DFT results

LuCuO2 (space group R-3m) was studied in HSE06, where its calculated band gap equals 3.85 eV. Rb5H4Cl (space group Immm) was studied in DD-PBE0, where its calculated band gap equals 5.93 eV. MgSnN2 (space group R3m) was studied in r²SCANh, where its calculated band gap equals 0.63 eV. In experiments on MgSnN2 (alloy, Fm-3m), the band gap is 2.3 eV. Within HSE06, Ge3Si6C (space group Cm) (uniaxially strained by +3% along [001]) is found to have a calculated band gap of 0.56 eV.